Computed values

At the r2SCAN level, Cl6Cs2HgPb (Fm-3m) (-2.4% uniaxial deformation along [111]) shows a hole mass (harmonic mean over directions) of 0.483 m_e, an energy relative to the unstrained cell of 1.381 meV/atom and a uniaxial stress, positive in tension of -0.522 GPa.

At the revM06 level, PRhTh (F-43m) shows a computed smallest direct gap of 3.004 eV.

According to LDA, ClFO2 (Cc) (remark: doubtful: it includes the strain energy of another functional's geometry) has an energy of formation of -0.51 eV/atom.

At the PBEsol level, Ag2Al3Sr (P6/mmm) shows an elastic constant C33 of 162.4 GPa, an elastic constant C44 of 52.58 GPa, a Poisson's ratio (Hill average) of 0.236, a longitudinal speed of sound in a polycrystal of 5.135 km/s, a transverse speed of sound in a polycrystal of 3.018 km/s and an elastic Debye temperature of 368.3 K.

According to MACE-MPA-0 (machine-learned potential), O8V2W (Cmm2) (-0.5% (001) biaxial strain) has an energy relative to the unstrained cell of 0.742 meV/atom and a mean in-plane stress, positive in tension of -1.760 GPa.

According to PBEsol, Sc3Au2Zn2Sn2 (Cm) has an energy of formation of -0.62 eV/atom.

According to PBEsol, MgHgS2 (C2/c) has a density of 5.653 g/cm³, a mean distance to the nearest neighbour of 2.398 Å, a lattice constant a of 6.642 Å, a lattice constant b of 3.948 Å, a lattice constant c of 12.96 Å and a β of the conventional cell of 92.25 °.

At the DD-RSH-CAM level, C20H10N2 (P-1) (at 6 GPa) shows a computed band gap of 1.44 eV.

At the PBEsol level, ThCr2Si2-type Co2LaSi2 (I4/mmm) shows a density of states within about 0.4 eV of the Fermi level of 0.775 states/eV per atom.

According to rVV10, C15H15N3O2 (P-1) (under 2 GPa pressure) has a lattice constant a of 7.951 Å, a lattice constant b of 8.024 Å, a lattice constant c of 10.59 Å, a density of 1.565 g/cm³, a mean distance to the nearest neighbour of 1.147 Å and a shortest distance from H to its first shell of neighbours of 1.035 Å. In the lab, C15H15N3O2 (P-1) shows a = 8.252, b = 8.511, c = 11.23 Å (single crystal, 120 K, single-crystal X-ray diffraction, on the paper's own axes).

At the HSE06 level, CdMnO3 (I4/mcm) (remark: not the ground state) shows a net moment of 0.60 μB/atom.

According to r2SCAN, FeTa (Pm-3m) (++−− spin pattern) has a net moment of 0.00 μB/atom.

At the PET-OMAD-S (machine-learned potential) level, C2GaNb3 (P63/mmc) shows a volume of 13.2 Å³/atom.

At the r2SCAN+D3(BJ) level, Mo2S8TiW (Imm2) (+1.6% uniaxial deformation along [001]) shows a longest distance from Mo to its first shell of neighbours of 2.428 Å and a mean transverse strain of -0.294 %.

According to PBEsol, CdHg2S2Se (R3m) has a volume of 26.4 Å³/atom.

According to r2SCAN+D3(BJ), Se8SnV2Zr (P-3m1) (in the ferromagnetic phase) has a volume of 23.0 Å³/atom.